Simulation summary

According to GGA-PBEsol, MgHCl (P6_3/mmc, hexagonal) has a calculated band gap of 2.9 eV.

According to LDA, Ba2HfSTe2Se (Immm, orthorhombic) (+1.6% biaxial strain in the (010) plane) has a calculated band gap of 0.2 eV.

According to HSE12s, HfSn2S6 (C2/m, monoclinic) has a calculated band gap of 1.6 eV.

According to MS-PBEl, gamma-Ti3O5 (C2/c) has a calculated band gap of 0.0 eV. Experiment gives Ti3O5 (C2/m) a band gap of 0.3 eV (single crystal, 295 K, onset of optical conductivity from polarized reflectivity).

According to v2-sregTM, NaCa3Ta4N8 (R-3m, rhombohedral) (+1.5% uniaxial strain along [11-20]) has a calculated band gap of 0.0 eV.

According to HSE, Be2Zn3S5 (R3m, rhombohedral) (on the lattice of Be2Zn3Se5) has a calculated band gap of 3.3 eV.

According to optB88-vdW+U, AuBi3O6 (P2/m) has a calculated band gap of 1.2 eV.

At the HISS+SOC level, ScAsS4 (I-4, tetragonal) shows a calculated band gap of 2.8 eV.

At the mBJ level, C10O10Re2 (C2/c, monoclinic) shows a calculated band gap of 3.5 eV.

According to r2SCAN+D3(BJ), ZrSeTe (C2/m) (+1.6% uniaxial strain along [010]) (remark: doubtful: the gap is so narrow that the bands may be crossed or inverted) has a calculated band gap of 0.1 eV.

At the HSE level, BaScCuSe3 (Cmcm, orthorhombic) (-3% uniaxial strain along [100]) shows a calculated band gap of 1.3 eV.

According to HSE, Mn3Sn (Fm-3m, cubic) (-4.5% uniaxial strain along [001], other dimensions held) (remark: not the ground state) has a calculated band gap of 0.0 eV. Experimentally, unstrained Mn3Sn (P63/mmc) has a band gap of 0 eV (a metal, no gap).

According to GGA-PBEsol, Sc2InP (R-3m, rhombohedral) has a calculated band gap of 0.0 eV.

According to HSE12s, Pd3IrGe4 (C2/m, monoclinic) (on the lattice of Co3IrGe4) has a calculated band gap of 0.0 eV.

At the HSE level, AlB2-type PuB2 (P6/mmm) (+2% uniaxial strain along [0001]) (remark: not the ground state) shows a calculated band gap of 0.0 eV.

According to SOGGA, ilmenite-type ZnSiO3 (R-3, rhombohedral) has a calculated band gap of 3.9 eV.